formula  space group  system  expt.  method  remark  computed band gap E_g [eV]
SnSbSe2Cl  C2/m  -  -  HSE06  -  0.85
Ho2RhGe2  C2/m  -  -  r2SCAN  4f levels left out  0.00
Ba2TeBr2  Pnma  -  -  DD-RSH-CAM with spin-orbit coupling  -  3.44
Ga8GeSi7O28  P1  -  -  HSE06  -  5.62
Rb2HgO2  I4/mmm  -  -  HSE06  -  3.52
BaAl2Si2O8  P-3  -  -  HSE06  -  6.72
Sr3(AsO4)2  R-3m  -  -  DD-r2SCANH with spin-orbit coupling  -  8.02
LuBi3O6  R-3  -  -  r2SCAN  -  2.75
CaAgAsO4  Cmcm  -  -  G0W0 with spin-orbit coupling  -  3.67
Ca3In2Ge3O12  Ia-3d  -  -  DD-r2SCANH with spin-orbit coupling  -  6.05
orthorhombic LaYO3  Pnma  -  -  DD-r2SCANH with spin-orbit coupling  -  7.32
CaCuAs  P63/mmc  -  -  HSE06  -  0.51
La3YSc4O12  Pm  -  -  HSE06  -  5.92
Mg2FeIr5B2  P4/mbm  -  -  r2SCAN+rVV10  -  0.00
La(CN2)F  Cmcm  -  -  HSE06  -  3.95
BaBi2O6  P-31m  -  band gap = 1.93 eV (PbSb2O6 type)  DD-r2SCANH with spin-orbit coupling  -  3.80
Pd2AuBi  Fm-3m  -  -  r2SCAN  -  0.00
Bi12In20PoSe47  P1  -  -  HSEsol  -  1.68
α-LiGaO2  -  -  LiGaO2 (orthorhombic, Pna21): band gap = 5.6 eV  HSE06  -  5.95
YInTe2  R-3m  -  -  r2SCAN  -  0.21
Lu7HfW8O32  C2  -  -  HSE06  -  0.13
CuGaSnSe4  I-4  -  CuGaSnSe4 (tetragonal): band gap = 1.42 eV  an optimally tuned hybrid with spin-orbit coupling  -  1.54
Mg3ZnS4  P-43m  start: HSE06  -  GW (G0W0 from HSE06)  -  5.18
K2DyCl5  Pnma  -  -  HSE06  4f levels left out  6.42
KVOF4  P21/c  -  -  GW (G0W0 from r2SCAN)  -  7.30
PbTi7(CO3)16  P-1  -  -  r2SCANh  -  3.11
Cs6CaTe4  P63mc  -  -  HSE06  -  2.75
alpha-Sr2CrO4  I4/mmm  -  Sr2CrO4 (I4/mmm): band gap = 0.3 eV (film, in-plane optical conductivity)  r2SCAN  -  0.00
CaMoO3  Pnma  -  -  HSE06  -  1.32
Ca2CrTaO6  P21/c  -  -  HSE06  -  4.17
Ag2Ga2SeS3  C2  -  -  DD-r2SCANH with spin-orbit coupling  -  2.33
AgMg2GaTe4  I-42m  -  -  r2SCAN  -  1.73